First-principles data

Formula  Symmetry  System  Method  Result  measured
yttrium trifluoride (YF3)  Pm-3m  -  r2SCAN+rVV10  net magnetization 0.00 μB/atom  -
ordered MgTe0.75Se0.25  Pm-3m  -  HSE06  calculated smallest direct gap 1.07 eV  -
GeSeS  I212121  -  r2SCAN  ρ 3.87 g/cm³; energy relative to competing phases 10 meV atom⁻¹; cohesive energy of the solid 3.47 eV/atom  GeSeS (β): density = 3.6 g/cm³ (phase obtained by shock compression)
TiPt6Al  Fm-3m  -  r2SCAN  net magnetization 0.00 μB/atom  -
Fe5ZrSi3  P4/mmm  (113) face  r2SCAN  WF 4.43 eV  -
AlNi3LiO5  Cm  (010) face  r2SCAN+U  surface formation energy 2.10 J/m²  -
zircon (ZrSiO4)  -  -  r2SCAN  modulus of rigidity 107 GPa; Young's modulus (Y) 276 GPa  shear modulus = 109 GPa (zircon, single crystal, 298 K, isotropic average, nonmetamict), Young's modulus = 165 GPa (zircon, ceramic, 298 K)
1T-zirconium ditelluride  -  -  r2SCAN+rVV10  formation enthalpy -1.05 eV/atom  formation enthalpy = -294.1 kJ/mol (powder, 298.15 K, fluorine combustion calorimetry)